Simulation summary

manganese metagermanate (space group Im-3) was studied in r²SCAN, where its density equals 5.95 g/cm³, its energy above competing phases equals 142 meV/atom and its cohesive energy equals 4.88 eV/atom. Experimentally, MnGeO3 (orthopyroxene, Pbca) has a density of 4.777 g/cm³ (calculated from lattice constants, X-ray diffraction).
ordered K$_{0.5}$Na$_{0.5}$BS$_2$ (space group P-1) was studied in HSE, where its theoretical least direct gap equals 4.22 eV.
Within r2SCAN0, calcium hexafluorosilicate (space group Fm-3m) is found to have a volume of 15.0 Å³ per atom.
Ni$_5$Ge$_3$ (space group C2/c) was studied in r²SCAN, where its density equals 8.77 g/cm³, its energy above competing phases equals -4 meV/atom, its cohesive energy equals 4.63 eV/atom and its states at Fermi level equals 0.56 per eV per atom.
CoTeO3 (space group Pnma) was studied in r2SCAN+U, where its largest altermagnetic splitting equals 0.14 eV, its mean altermagnetic splitting equals 0.024 eV and its lead of the best altermagnetic order over the best other equals 0.4 meV per magnetic atom.
tetragonal copper manganese arsenide was studied in r²SCAN, where its largest atomic moment equals 3.48 μB, its magnetisation equals 0.00 T, its size of the spin polarisation at Fermi level equals 0.0 % and its lead of parallel spins over the best other order equals -111.1 meV per magnetic atom. In the lab, MnCuAs (tetragonal Cu2Sb type, P4/nmm) shows an ordered moment of 3.6 μB (film, for Mn, 300 K, neutron diffraction).
SrPt$_2$Cu$_3$ (space group P6/mmm) was studied in r²SCAN, where its density equals 10.94 g/cm³, its cohesive energy equals 4.52 eV/atom and its states at Fermi level equals 0.32 per eV per atom.
Within optB86b-vdW, NaLiEr2Te4 (space group R-3m, rhombohedral) is found to have a density of 6.22 g/cm³ and an energy above competing phases of 1 meV/atom.
Within r2SCAN fit to orders, CsFeGeO$_4$ (space group I-4) (transition: Néel) is found to have a Curie-Weiss temperature by the fit to orders of -179 K, a magnon bandwidth by the fit to orders of 13 meV and a magnon speed by the fit to orders of 8.0 km/s.
Within r²SCAN, TiW$_5$C$_6$ (space group R-3m) is found to have a shear modulus of 274 GPa and a Young's modulus of 663 GPa.
Within r2SCAN+U, Na$_7$Fe$_3$O$_{10}$ (space group C2/m) is found to have a largest atomic moment of 3.23 μB, a magnetisation of 0.00 T and a lead of parallel spins over the best other order of -52 meV per magnetic atom.
palladium trifluoride (space group P-31c) was studied in r²SCAN, where its density equals 5.32 g/cm³, its energy above competing phases equals -69 meV/atom and its cohesive energy equals 3.17 eV/atom.
Cu2TiAl (space group Fm-3m) was studied in r²SCAN, where its volume equals 13.3 Å³ per atom. As measured, Cu2TiAl (Fm-3m) has a volume of 13.66 Å³/atom (diffraction).
Within r2SCAN+rVV10, BaHgSe$_2$ (space group Pnnm) is found to have a bulk modulus of 25 GPa.
Within r²SCAN, LiAl2SbO6 (space group R-3) is found to have a density of 4.94 g/cm³ and a cohesive energy of 5.39 eV/atom.
InCr$_2$TaO$_8$ (space group Imm2) was studied in r²SCAN, where its volume equals 10.9 Å³ per atom.
Within r²SCAN, magnesium metaborate (space group P2$_1$/c) is found to have a volume of 9.1 Å³ per atom.
Tl$_2$AgTaTe$_4$ (space group I-42m) was studied in HSE, where its theoretical band gap equals 1.08 eV.
K$_2$Ca$_3$Ge$_8$ (space group R-3m) was studied in HSE, where its theoretical least direct gap equals 1.21 eV.
B2 nitinol was studied in GGA-PBE, where its formation energy equals -0.36 eV per atom. In the lab, TiNi (Pm-3m) shows a formation enthalpy of -15.9 kcal/mol (CsCl type, 298 K).
Within PBEsol+DMFT at 600 K with a fixed double counting, FeNiP (space group I-4m2) (double counting: fixed, kelvin: 600) is found to have a magnetic ions' share of the states at the poorer edge of the gap by DMFT, taken as 0 if there is no gap or a wide band sets it of 0.0 %.
U$_2$BC$_2$ (space group I4/mmm) was studied in r²SCAN, where its net magnetic moment equals 0.00 μB per atom.
Cs2RbInCl6 (space group Fm-3m, No. 225) was studied in r2SCAN+rVV10, where its theoretical band gap equals 4.48 eV.
RbCuThTe$_3$ (space group Cmcm) (gap: HSE06, wavelength: 589, thickness: 500) was studied in r2SCAN+rVV10 with independent particles and HSE06's gap, where its electronic permittivity by independent particles equals 7.16.
hexagonal perovskite rubidium nickel chloride was studied in r²SCAN, where its theoretical band gap equals 2.55 eV.
Within r2SCAN+rVV10, CsAu3Se2 (space group P-3m1) is found to have a formation energy of -0.48 eV per atom.
CsMgAs (space group P4/nmm) was studied in r2SCAN+rVV10, where its theoretical band gap equals 1.46 eV.
Ba$_4$Bi$_3$F$_{17}$ (space group R-3) was studied in PBE0, where its volume equals 15.8 Å³ per atom.
ScRe2O6 (space group P42/mnm) was studied in r²SCAN, where its net magnetic moment equals 0.00 μB per atom.
CuZn$_2$GaS$_4$ (space group I-4) was studied in r²SCAN, where its formation energy equals -0.84 eV per atom.
Within r²SCAN, LiCrTi$_2$O$_6$ (space group I4$_1$/amd) is found to have a volume of 10.3 Å³ per atom.
tin thiohypodiphosphate (space group P-1) was studied in r2SCAN+rVV10, where its net magnetic moment equals 0.00 μB per atom.